Calculated properties

Task: estimate the CHGNet 0.3.0 (machine-learned potential) result for wurtzite aluminum antimonide.
Answer: incompressibility 48 GPa
When AlSb (F-43m) is measured, the bulk modulus is 58.2 GPa.

Task: estimate the PBEsol result for Ga₂InN₃ (space group P3̄m1).
Answer: VRH shear modulus G 121.5 GPa, E_VRH 305.3 GPa, second-order elastic constant C11 389.7 GPa, second-order elastic constant C12 139.3 GPa and second-order elastic constant C13 94.28 GPa

Q: What does PBEsol give for hcp Ru (space group P63/mmc)?
A: The average electron speed at the Fermi level is 7.008 10⁵ m/s.

Task: estimate the MACE-MPA-0 (machine-learned potential) result for Sc₅CoSb₃ (space group P6₃/mcm).
Answer: second-order elastic constant C44 30.27 GPa, ν (Hill average) 0.282, longitudinal sound speed in the polycrystalline material 4.511 km/s, vt (polycrystal) 2.485 km/s and elastic Debye temperature θD 297.5 K